{"compound": "orthorhombic Sc3Zr3Ru3CuPt2", "space_group": "Imm2", "method": "HSE06", "theoretical bandgap [eV]": 0.0}
{"compound": "Au6In", "space_group": "P4/mmm", "system": "on the lattice of Au6Ag", "method": "HISS+SOC", "theoretical bandgap [eV]": 0.0}
{"compound": "Li5PS", "space_group": "P4/mmm", "method": "rSCAN", "theoretical bandgap [eV]": 1.8}
{"compound": "orthorhombic Mg2ZnSSe2", "space_group": "Imm2", "method": "HSE06", "theoretical bandgap [eV]": 3.3}
{"compound": "tetragonal CuGa3As2Te2", "space_group": "P-4m2", "system": "+1% biaxial (110) strain at constant perpendicular cell length", "method": "HISS", "theoretical bandgap [eV]": 1.2}
{"compound": "tetragonal FrCsAt2", "space_group": "P4/mmm", "method": "HSE06", "theoretical bandgap [eV]": 3.5}
{"compound": "Rb2PbCd2Se4", "space_group": "C2/m", "system": "+3% uniaxial strain along [010], other dimensions held", "method": "DD-RSH-CAM", "theoretical bandgap [eV]": 2.4}
{"compound": "monoclinic Cs2SrMg2S4 (cesium strontium magnesium sulfide)", "space_group": "C2/m", "system": "+1.6% (001) biaxial strain", "method": "PBEsol+D3(BJ)", "theoretical bandgap [eV]": 2.7}
{"compound": "tetragonal intermetallic PtRhIn2", "space_group": "P4/mmm", "method": "PBEsol", "theoretical bandgap [eV]": 0.0}
{"compound": "rhombohedral Y2AlC (yttrium aluminum carbide)", "space_group": "R-3m", "method": "r2SCAN+SOC", "theoretical bandgap [eV]": 0.0}
{"compound": "tetragonal intermetallic MnCuZn6", "space_group": "P4/mmm", "system": "+1% (001) biaxial strain", "method": "mTASK", "theoretical bandgap [eV]": 0.0}
{"compound": "rhombohedral HfSeH2", "space_group": "R3m", "method": "PBEsol0", "theoretical bandgap [eV]": 1.7}
{"compound": "trigonal LaZrAg2Sb2 (lanthanum zirconium silver antimonide)", "space_group": "P-3m1", "method": "HSE06", "theoretical bandgap [eV]": 0.0}
{"compound": "hexagonal ScAgO2 (scandium silver oxide)", "space_group": "P63/mmc", "system": "-0.5% (0001) biaxial strain", "method": "HSE06", "theoretical bandgap [eV]": 3.3, "measured": "unstrained ScAgO2 (R-3m): optical gap 3.8 eV (powder, diffuse reflectance)"}
{"compound": "tetragonal intermetallic Nb2CuAl", "space_group": "I4/mmm", "method": "HSE06", "theoretical bandgap [eV]": 0.0}
{"compound": "monoclinic Al2Se5 (aluminum selenide)", "space_group": "C2/m", "method": "DD-r2SCANH", "theoretical bandgap [eV]": 2.3}
{"compound": "In2Ga3P2As3", "space_group": "R3m", "method": "LDA", "remark": "doubtful: the gap is so narrow that the bands may be crossed or inverted", "theoretical bandgap [eV]": 0.1}
{"compound": "tetragonal intermetallic ZrRh2Ag", "space_group": "P4/mmm", "method": "rev-vdW-DF2", "theoretical bandgap [eV]": 0.0}
{"compound": "orthorhombic Cu2InGaO4 (copper indium gallium oxide)", "space_group": "Pnnm", "method": "HSE06", "theoretical bandgap [eV]": 2.0}
{"compound": "cubic Ba4Zr3PbO12 (barium zirconium lead oxide)", "space_group": "Im-3m", "system": "+0.8% uniaxial strain parallel to [111]", "method": "r²SCAN", "theoretical bandgap [eV]": 2.8}
{"compound": "tetragonal CsK4CuO2S", "space_group": "P4/mmm", "system": "at the lattice parameters of RbK4CuO2S", "method": "HISS+SOC", "theoretical bandgap [eV]": 3.3}
{"compound": "orthorhombic TeO2 (tellurium dioxide)", "space_group": "Pmc21", "method": "PBEsol", "theoretical bandgap [eV]": 3.2, "measured": "TeO2 (α, P41212): optical gap 3.75 eV"}
{"compound": "rhombohedral Mg4SeTe3", "space_group": "R3m", "system": "-2.4% biaxial (0001) strain at constant perpendicular cell length", "method": "HSE06", "theoretical bandgap [eV]": 2.9}
{"compound": "orthorhombic MnAlGe (manganese aluminum germanide)", "space_group": "Pnma", "system": "at the lattice parameters of MnAlSi", "method": "HSEsol", "theoretical bandgap [eV]": 1.7, "measured": "unstrained MnAlGe (P4/nmm): band gap 0 eV (metallic, no gap)"}
{"compound": "RaBi2O6", "space_group": "P-31m", "method": "HSE06", "theoretical bandgap [eV]": 2.6}
{"compound": "monoclinic Mg8SeSTe6", "space_group": "Pm", "method": "WC", "theoretical bandgap [eV]": 2.3}
{"compound": "Li7TaO6", "space_group": "R3", "system": "-1.2% uniaxial strain along [0001]", "method": "r2SCAN50+SOC", "theoretical bandgap [eV]": 9.5}
{"compound": "4H-silicon carbide", "system": "initially P63mc", "method": "LDA", "theoretical bandgap [eV]": 2.2, "measured": "band gap 3.2 eV (4H, 298 K)"}
{"compound": "Rb2NaInI4", "space_group": "P2/m", "method": "N12-SX", "theoretical bandgap [eV]": 3.5}
{"compound": "orthorhombic ScGaAlN3 (scandium gallium aluminum nitride)", "space_group": "Imm2", "method": "HSE06", "theoretical bandgap [eV]": 3.0}
{"compound": "half-Heusler NbIrGe", "space_group": "F-43m", "system": "-3% uniaxial strain parallel to [111]", "method": "r²SCAN", "theoretical bandgap [eV]": 0.8}
{"compound": "triclinic Cs2Sn2Te5S", "space_group": "P1", "method": "HSE06", "theoretical bandgap [eV]": 1.4}